| Crystal | Symmetry | System | Theory | Remark | Result | experiment |
|---|---|---|---|---|---|---|
| ZrTi6N7 | C2/m | - | PET-OMAD-S (machine-learned potential) | - | shear modulus (Hill average) 151.7 GPa; Young's modulus (Hill average) 380.8 GPa; Poisson's ratio (Hill average) 0.255; longitudinal speed of sound in a polycrystal 8.882 km/s; transverse speed of sound in a polycrystal 5.093 km/s; elastic Debye temperature 790.8 K | - |
| ordered Sn0.5Si0.5O2 | Cmmm, orthorhombic | [100], [010] shear strain component = +2.25% | MS2 | - | computed band gap 2.6 eV | - |
| IrCoSi4 | R-3m, rhombohedral | under 2 GPa pressure | r2SCAN+rVV10 | - | computed band gap 0.0 eV | - |
| BaSrZrTiO6 | F-43m, cubic | +2% (001) biaxial strain, out-of-plane dimension fixed | B3LYP | - | computed band gap 4.1 eV | - |
| PtAu | Fd-3m, cubic | - | RPBE | - | density of states within about 0.4 eV of the Fermi level 0.652 states/eV per atom | - |
| calcite-type sodium nitrate | - | uniaxial [11-20] strain of +1% | r2SCAN | doubtful | hole mass (harmonic mean over directions) 6.900 m_e | - |
| In2Ga2N3Sb | P1 | - | LDA | - | formation energy -0.1 eV per atom | - |
| HgNiCl4 | - | free-standing 2D crystal | HSE06 | - | largest spin moment on one atom 1.674 μB | - |
| Hf5C2N3 | R-3m, rhombohedral | - | PBEsol | - | density of states within about 0.2 eV of the Fermi level 0.228 states/eV per atom | - |
| germanium phosphide (GeP) | - | free-standing 2D crystal, biaxial strain ε∥ = -1% | PBEsol | - | mean electron effective mass 0.26 electron masses | - |
| IrCo2 | Immm, orthorhombic | (010)-plane biaxial strain: +4.5% | rSCAN | - | net magnetic moment 0.0 μB per atom | - |
| InGa5N6 | Cm, monoclinic | - | r2SCAN | - | mean electron effective mass 0.15 electron masses | - |
| ordered PtSb0.5As0.5 | P-6m2, hexagonal | (0001)-plane biaxial strain: +1% | PBE | doubtful: the average over energy may be far from the value at the Fermi level itself, and can even change the other way | density of states within about 0.2 eV of the Fermi level 0.468 states/eV per atom | - |
| FePb2TaO6 | Pmma | - | PBEsol | not the ground state | net magnetic moment 0.4 μB per atom | - |
| Ta2W3VC6 | Cm, monoclinic | (010)-plane biaxial strain: -1% | r2SCAN | - | lattice constant a 5.839 Å; lattice constant b 5.671 Å; lattice constant c 7.723 Å; density 13.71 g/cm³; mean distance to the nearest neighbour 2.178 Å; shortest distance from V to its first shell of neighbours 2.143 Å | - |
| Ruddlesden-Popper strontium orthotitanate | - | - | HSE06 | - | computed band gap 3.5 eV | band gap 3.5 eV (powder, UV-Vis against BaSO4) |